{"formula": "ordered SnS1.5Se0.5", "sg": "R-3m, rhombohedral", "xc": "PBEsol", "heat of formation [eV atom⁻¹]": -0.41}
{"formula": "indium monotelluride (InTe)", "sg": "Fm-3m, cubic", "xc": "PBE", "remark": "doubtful: it includes the strain energy of another functional's geometry", "heat of formation [eV atom⁻¹]": -0.28, "measured": "InTe (I4/mcm): formation enthalpy -17.2 kcal/mol (298 K)"}
{"formula": "Fe2Mn", "sg": "P-3m1", "xc": "MACE-MPA-0 (machine-learned potential)", "remark": "not the ground state", "heat of formation [eV atom⁻¹]": 0.07}
{"formula": "Hf5TiC6", "sg": "C2/m, monoclinic", "xc": "PBE", "remark": "doubtful: it includes the strain energy of another functional's geometry", "heat of formation [eV atom⁻¹]": -0.98}
{"formula": "Ge5SSe2Te2", "sg": "Cm, monoclinic", "xc": "revTPSS", "remark": "doubtful: it includes the strain energy of another functional's geometry", "heat of formation [eV atom⁻¹]": -0.17}
{"formula": "CdMgW2O8", "sg": "P2, monoclinic", "xc": "LDA", "heat of formation [eV atom⁻¹]": -2.46}
{"formula": "ZrMoN2", "sg": "P-6m2, hexagonal", "xc": "PBEsol", "heat of formation [eV atom⁻¹]": -1.12}
{"formula": "InVO3", "sg": "R3c", "xc": "PBEsol", "heat of formation [eV atom⁻¹]": -1.93}
{"formula": "1T-tantalum(IV) sulfide", "sg": "P-3m1, trigonal", "xc": "PET-OMat-S (machine-learned potential)", "remark": "doubtful: it includes the strain energy of another functional's geometry", "heat of formation [eV atom⁻¹]": -1.02, "measured": "TaS2 (P63/mmc): formation enthalpy -354 kJ/mol (powder, Kubaschewski's thermochemical tables)"}
{"formula": "Bi2OSe2", "sg": "P4/nmm, tetragonal", "xc": "PBEsol", "heat of formation [eV atom⁻¹]": -0.68}
{"formula": "In2CuIrSn2", "sg": "R-3m, rhombohedral", "xc": "LDA", "heat of formation [eV atom⁻¹]": -0.13}
{"formula": "ZnCdSiGeO6", "sg": "R3", "xc": "PBE", "heat of formation [eV atom⁻¹]": -1.64}